C12H14BN (No. 1); DFT-HSE06; calculated bandgap: 2.2 eV
gallium antimonide (GaSb); DD-r²SCANH with spin-orbit coupling; calculated bandgap: 0.6 eV; vs expt.: band gap = 0.75 eV (zincblende, 300 K)
Cu2SiO3 (No. 36); DFT-HSE06; calculated bandgap: 3.0 eV
alpha-MoO3 (No. 62); DFT-HSE06; calculated bandgap: 3.3 eV; vs expt.: band gap = 3.2 eV (orthorhombic alpha-MoO3)